Simulation summary

Within PBE+U, a sheet of Cr2F3Cl3 is found to have a largest spin moment on one atom of 3.015 μB. A two-dimensional crystal of NiClI in R3m (layer count 3) was studied in PBE+D3(BJ), where its largest spin moment on one atom equals 1.355 μB. In the lab, GeCrTe3 (R-3) shows an ordered moment of 3 μB (layered van der Waals crystal, ferromagnetic, single crystal, for Cr, 10 K, magnetization). GeCrTe3 in R-3 was studied in LDA+U, where its largest spin moment on one atom equals 3.357 μB. In the lab, Rb3Mn2Cl7 (I4/mmm) shows an ordered moment of 4.2 μB (Sr3Ti2O7 type, for Mn, along c, grown from the melt, neutron diffraction). Within AM05+U, Rb3Mn2Cl7 in I4/mmm is found to have a largest spin moment on one atom of 4.652 μB. K2NiO2 in I4/mmm (with -1% equibiaxial strain applied parallel to (001)) was studied in DFT-r2SCAN, where its largest spin moment on one atom equals 1.302 μB. Experiment gives Li2NiW2O8 (P-1) an ordered moment of 1.8 μB (for Ni, at 1.5 K, by neutron diffraction, on a powder). Li2NiW2O8 in P-1 was studied in MS2, where its largest spin moment on one atom equals 1.692 μB. Within r2SCAN+D3(BJ), a two-dimensional crystal of tolbachite (CuCl2) in C2/m (1L) is found to have a largest spin moment on one atom of 0.579 μB. Within DFT-PBE, the (110) surface of MnPtSb in F-43m (6.5 Å film) is found to have a largest spin moment on one atom of 4.398 μB. In experiments on Mn3Sn (P63/mmc), the ordered moment is 3 μB (for Mn, by neutron diffraction). Mn3Sn in P63/mmc was studied in DFT (LDA), where its largest spin moment on one atom equals 1.394 μB. Experimentally, CoCl2 (R-3m) has an ordered moment of 3.1 μB (rhombohedral, for Co, neutron diffraction). CdCl2-type CoCl2 was studied in LDA+U (remark: doubtful: the run may have ended in a false, metastable or unconverged electronic or spin state), where its largest spin moment on one atom equals 2.509 μB. EuPb3Te4 in Pm-3m was studied in WC, where its largest spin moment on one atom equals 6.786 μB. A neutral indium-site vacancy in Sc2InAl2N5 in R-3m (40 atoms/cell) was studied in DFT-PBEsol, where its largest spin moment on one atom equals 0.102 μB.